orthorhombic Pb3ZrTi2O9 [Pmm2, orthorhombic], +1.5% biaxial strain in the (100) plane by LDA => distance from titanium to the furthest atom in its first coordination sphere 1.982 Å, lattice strain Δd/d_0 of the (100) planes -1.131 %
monoclinic FeTaO4 [P21/c, monoclinic] by LAK (remark: not the ground state) => computed bandgap 1.04 eV
orthorhombic TiMo [Cmmm, orthorhombic] by PBE => electronic DOS in a window of about ±0.2 eV centered on the Fermi energy 1.211 states/eV per atom, mean Fermi velocity ⟨v_F⟩ 4.400 10⁵ m/s
trigonal ordered Mg0.5Zn0.5O [P3m1, trigonal] by SevenNet-l3i5 (machine-learned potential) => incompressibility 120 GPa
rhombohedral YIn2AlO6 [R3, rhombohedral], +0.8% uniaxial strain along [0001] by MACE-MPA-0+D3(BJ) (machine-learned potential) => E_strain 0.464 meV per atom, uniaxial tensile stress (negative in compression) 1.527 GPa
BaSrFeBiO6 [F-43m] by r2SCAN (remark: not the ground state) => largest local magnetic moment (spin contribution) 2.657 μ_B
HfZrSe2Te2, freestanding sheet, +6% uniaxial strain along a shortest lattice vector, other dimensions held by PBE => E_strain 22.21 meV per atom, 2D uniaxial stress σ (positive in tension) 2.737 N/m
hexagonal Be5Hf [P6/mmm, hexagonal] by PW91 => electronic DOS in a window of about ±0.2 eV centered on the Fermi energy 0.231 states/eV per atom
tetragonal CuIr [P4/mmm, tetragonal] by SevenNet-l3i5 (machine-learned potential) => formation energy from the elements 0.28 eV atom⁻¹
GaAlAsSb [P3m1], +0.8% uniaxial strain along [0001] by PET-OMAD-S (machine-learned potential) => E_strain 0.522 meV per atom, uniaxial tensile stress (negative in compression) 0.821 GPa
B2 TaRu by PBEsol (remark: doubtful: the cell is unstable against strain in DFT) => elastic modulus C11 138.8 GPa, elastic modulus C12 339.7 GPa, elastic modulus C44 90.12 GPa
TiVO4 [Pc], -3% biaxial strain in the (010) plane by PW91 => magnetic moment per atom 0.17 μB per atom
monoclinic Hf3NbC2N2 [Cm, monoclinic], -1.5% uniaxial strain along [001] by PET-MAD-S 1.6 (machine-learned potential) => E_strain 2.934 meV per atom, uniaxial tensile stress (negative in compression) -5.244 GPa
rhombohedral BaCaF2Cl2 [R-3m, rhombohedral] by HSE06@PBE => computed lowest direct bandgap 5.342 eV
cubic Ba2LaPO6 [Fm-3m, cubic] by SevenNet-0 (machine-learned potential) => V/N 14.4 Å³/atom
WZ InP, +1.5% uniaxial strain along [0001] by r2SCAN => effective mass of electrons 0.08 m₀ [measured: InP (P63mc): electron mass 0.078 m_e (nanostructure, along c, magneto-photoluminescence up to 29 T)]
monoclinic Ta3Nb3C2N4 [Cm, monoclinic], at 7.5 GPa by r2SCAN => V/N 10.5 Å³/atom
tetragonal ZrTiCo2Sb2 [P-4m2, tetragonal] by BLYP (remark: doubtful) => static dielectric constant κ 33.2
cubic Ga4C [P-43m, cubic] by LDA => electronic DOS in a window of about ±0.2 eV centered on the Fermi energy 0.322 states/eV per atom
rhombohedral ordered InTe0.5Se0.5 [R3m, rhombohedral] by PBE+D4 => V/N 32.1 Å³/atom
rhombohedral PbHg6Te7 [R3m, rhombohedral] by PBE+D3 => formation energy from the elements -0.15 eV atom⁻¹
MnFeNi6 [P4/mmm], -2.4% biaxial strain in the (001) plane by PBEsol => electronic DOS in a window of about ±0.2 eV centered on the Fermi energy 0.773 states/eV per atom, spin polarization near the Fermi level -31.84 %, largest local magnetic moment (spin contribution) 3.143 μ_B, E_strain 12.04 meV per atom, mean in-plane stress (negative in compression) -7.909 GPa
orthorhombic TiSi3O8 [Cmmm, orthorhombic] by PET-OMAD-S (machine-learned potential) => V/N 8.5 Å³/atom
monoclinic Sc2In3AlN6 [Pm, monoclinic], +2% uniaxial strain along [100] by r2SCAN (remark: doubtful) => reciprocal of the direction-averaged inverse hole effective mass 0.549 m₀